Calculated properties

[r2SCAN meta-GGA] Mg2AlSbN4 (Pmn2_1, No. 31): average volume per atom = 12.5 A^3/atom
[r2SCAN meta-GGA] π-terbium orthoborate (C2/c, No. 15): average volume per atom = 11.0 A^3/atom
[HSE06 hybrid DFT] zinc-blende boron phosphide (F-43m, No. 216): average volume per atom = 11.6 A^3/atom [experiment: volume 11.68 Å³/atom (diffraction)]
[r2SCAN meta-GGA] ordered Zr0.5Ti0.5O2 (I4_1/a, No. 88): average volume per atom = 10.8 A^3/atom
[r2SCAN+U] HfTiVO6 (P4_2nm, No. 102): average volume per atom = 10.9 A^3/atom
[r2SCAN meta-GGA] NaCa2C6S2 (P21/m): average volume per atom = 15.3 A^3/atom
[r2SCAN meta-GGA] barium tetratitanate (Pmmn, No. 59): average volume per atom = 12.4 A^3/atom
[r2SCAN+U] Pb2ZnMoO6 (Imm2, No. 44): average volume per atom = 14.1 A^3/atom
[r2SCAN meta-GGA] Li2HfWN4 (Pmn2_1, No. 31): average volume per atom = 11.9 A^3/atom
[r2SCAN meta-GGA] BaBe2P2 (I4/mmm, No. 139): average volume per atom = 18.1 A^3/atom
[r2SCAN+rVV10] ordered Ge0.75Si0.25S2 (P-42m, No. 111): average volume per atom = 21.9 A^3/atom
[r2SCAN+rVV10] V2MoO8 (Cmm2, No. 35), spin-paired calculation: average volume per atom = 11.1 A^3/atom
[r2SCAN meta-GGA] Lu2CrO6 (P4_2/nnm, No. 134): average volume per atom = 12.8 A^3/atom
[r2SCAN+U] YTi3O6 (Ia-3, No. 206): average volume per atom = 11.9 A^3/atom
[HSE06 hybrid DFT] cubic zirconium oxysulfide: average volume per atom = 15.4 A^3/atom [experiment: volume 15.40 Å³/atom (diffraction)]
[r2SCAN meta-GGA] YSiF (Cmcm): average volume per atom = 16.6 A^3/atom
[HSE06 hybrid DFT] Bi3ZnGe3As5O24 (P3): average volume per atom = 11.4 A^3/atom
[r2SCAN+rVV10] Ba2SrPbTe4 (Pmma, No. 51): average volume per atom = 39.4 A^3/atom
[r2SCAN meta-GGA] Zr5Ta2Nb5O5N15 (Cm, No. 8): average volume per atom = 13.4 A^3/atom
[r2SCAN+rVV10] Pd2HfS6 (P-3m1): average volume per atom = 20.6 A^3/atom
[r2SCAN+rVV10] SnF3 (P6/mmm): average volume per atom = 21.2 A^3/atom
[HSE06 hybrid DFT] MgIn2P12N22 (C2/m): average volume per atom = 11.9 A^3/atom
[r2SCAN meta-GGA] Mg6Pd3Sn (P4/mmm, No. 123): average volume per atom = 18.7 A^3/atom
[r2SCAN meta-GGA] Li3CaSi8 (P-3m1, No. 164): average volume per atom = 19.6 A^3/atom